When a sheet of Zr2TaSe6 in C2/m (2 layers) is calculated with mBEEF, the D(E) averaged from about 0.2 eV below to about 0.2 eV above EF is 0.331 states/eV per atom. When a sodium dopant on a rubidium site (Na_{Rb}) in orthorhombic RbKAgP in Amm2 (1 out of 8) is calculated with PET-MAD-S 1.6 (machine-learned potential), the energy of substitution is 0.12 eV. When the (100) surface plane of monoclinic Zr3Ta2C5 in C2/m (4.7 Å thick) is calculated with TM, the work function φ is 4.73 eV. We ran PBEsol on the (010) surface plane of orthorhombic AgSbSe in Pnma (4.3 Å thick) and found that its VBM depth below vacuum is 4.96 eV. Experimentally, bulk Po (Pm-3m) has a band gap of 0 eV (metallic, no gap). We ran PBEsol on the (111) surface plane of cubic polonium in Pm-3m (11.4 Å thick) and found that its calculated E_gap is 0.00 eV. We ran vdW-DF3-opt2 on Sn4Se3STe4 in Cm (remark: doubtful: it includes the strain energy of another functional's geometry) and found that its E_mix (ref. SnSTe and SnSeTe, both P21/m) is 0.492 meV atom⁻¹. We ran HSE06 on Sr4Hf4O11 in Pmm2 and found that its calculated E_gap is 1.12 eV. When the (11-20) surface plane of trigonal KNaGe2As2 in P3m1 (5.7 Å thick) is calculated with HSE03, the VBM depth below vacuum is 3.56 eV. When the (110) surface plane of orthorhombic CsHO in Pnma (9.2 Å thick) is calculated with r2SCAN+rVV10, the calculated minimum direct energy gap is 3.444 eV. We ran r²SCAN on triclinic HfZr3Se8 in P1 and found that its hole effective mass mh* harmonically averaged over directions is 0.312 mₑ and its E_mix (ref. ZrSe2 and HfSe2, both Pca21) is -0.013 meV atom⁻¹. We ran PET-OMAD-S (machine-learned potential) on monoclinic Ta2Re5 in C2/m and found that its bulk modulus B0 is 308 GPa. When SrMnGe (P4/nmm) is measured, a = 4.398, c = 7.518 Å (diffraction). We ran PBEsol on tetragonal SrMnGe in P4/nmm and found that its cell parameter a is 3.972 angstrom, its unit-cell parameter c is 9.024 angstrom, its volumetric mass density is 5.019 g/cm3, its average distance from each atom to its closest neighbor is 2.662 angstrom and its closest atom–atom distance is 2.420 angstrom. When a neutral missing molybdenum atom (v_{Mo}) in cubic MoCr4Ir in F-43m (24-atom supercell) is calculated with HLE17, the D(E) averaged from about 0.4 eV below to about 0.4 eV above EF is 1.182 states/eV per atom. When an antimony dopant on a nickel site (Sb_{Ni}) (site 2 of 2) in trilayer nickelate La438 (1 out of 6) is calculated with PBEsol, the cell parameter a is 3.973 angstrom, the unit-cell parameter c is 26.00 angstrom, the mean dopant–neighbour distance over the 4 closest atoms is 2.136 angstrom and the ΔV_atom/V_atom is 3.676 %. When RaMgPH in P3m1 is calculated with HSE06, the cell parameter a is 4.457 angstrom, the unit-cell parameter c is 5.249 angstrom, the volumetric mass density is 5.192 g/cm3, the average distance from each atom to its closest neighbor is 2.265 angstrom and the average distance from P to its 3 nearest neighbors is 2.604 angstrom. When the (010) surface plane of orthorhombic Hg2ZnS3 in Cmc2_1 (3.5 Å thick) is calculated with HSE06, the VBM depth below vacuum is 6.10 eV.